First-principles data

- PtSnS$_2$Se$_2$, free-standing 2D crystal, in-plane strain: +1.6%, biaxial: DFT-PBE calculated VBM–CBM gap 0.85 eV
- WMoS2Se2 (P-6m2), -1% biaxial strain in the (0001) plane: GW (G0W0 from PBE) calculated VBM–CBM gap 1.26 eV [experiment: WMoS2Se2 (alloy, P63/mmc): optical gap 1.74 eV (nanostructure, UV-Vis absorbance)]
- CrNaF$_4$ (P2$_1$/c): DFT-r2SCAN maximum local spin moment 2.850 Bohr magnetons
- ordered TiSi$_{0.5}$Ge$_{0.5}$ (P-6m2), -2% biaxial strain parallel to (11-20): DFT-PBEsol (remark: doubtful) DOS near E$_F$ (about ±0.2 eV) 0.430 states/eV per atom